We ran r2SCAN+D3(BJ) on C$_{8}$H$_{8}$Br$_{4}$ (space group P2$_{1}$/c) (ε$_{biax}$ = +1.5% in the (001) plane) and found that its volume is 13.4 Å³/atom. Measurements on unstrained C8H8Br4 (P21/c) find a volume of 13.40 Å³/atom (173 K, diffraction).
We ran OFR2 on Nb2SeS (space group Pmm2) (Pmm2 order with 25% unlike pairs) and found that its mean density of states in a window of roughly ±0.4 eV centred on E$_{F}$ is 0.676 states/eV per atom.
When CrAl (space group Pm$\bar{3}$m) is calculated with PBEsol+SOC, the net magnetic moment μ is 0.00 μ_B/atom.
We ran LDA on InLiO (space group Pmmm) (at 2.5 GPa) and found that its volume is 12.5 Å³/atom.
We ran r2SCAN+rVV10 on C$_{6}$H$_{14}$O$_{5}$ (space group C2) (at 3 GPa) and found that its calculated direct band gap is 6.675 eV.
When ZrCuSn (space group Pnma) is calculated with PET-OMAD-S (machine-learned potential), the volume is 18.2 Å³/atom.
When MgHf$_{3}$Pt$_{2}$ (space group P4/mmm) is calculated with optB88-vdW, the lowest optical-branch frequency at the BZ center (negative for an imaginary mode) is 57.92 cm⁻¹.
We ran r2SCAN+D3(BJ) on CF$_{2}$O$_{3}$S$_{2}$ (space group P3$_{1}$21) and found that its volume is 13.4 Å³/atom.
When As$_{4}$SeS$_{2}$ (space group R$\bar{3}$m) is calculated with r2SCAN+rVV10, the volume is 21.7 Å³/atom.
When Ag$_{2}$Sn (space group Cmcm) is calculated with r2SCAN, the heat of formation is 0.07 eV/atom.
When SnPdTe$_{3}$Se (space group P3m1) is calculated with PBEsol, the lowest optical-branch frequency at the BZ center (negative for an imaginary mode) is 39.39 cm⁻¹.
When W$_{3}$Se$_{2}$Te$_{4}$ (space group P3m1) is calculated with PBEsol, the calculated bandgap energy is 0.43 eV.